Computed values

| Crystal | Space group | Theory | Remark | Formation energy per atom [eV atom⁻¹] | measured |
|---|---|---|---|---|---|
| TiNb7 | P4/mmm | SevenNet-l3i5 (machine-learned potential) | - | 0.01 | - |
| Cd4BrCl7 | #6 | r2SCAN+D4 | - | -1.39 | - |
| MoW2N3 | #155 | RPA@r2SCAN | - | -0.16 | - |
| WNi3 | #194 | PBEsol | - | -0.07 | - |
| Gd3GaO | Pm-3m | HSE06 | not the ground state | -1.37 | - |
| NiB | Pnma | r²SCAN | - | -0.24 | NiB (Cmcm): formation enthalpy -46 kJ/mol, or -0.2384 eV/atom (quoted from thermochemical reference data) |
| AuBiOSe | #129 | LDA | - | -0.69 | - |
| Sc2HfN3 | I4/mmm | HSE06 | - | -2.05 | - |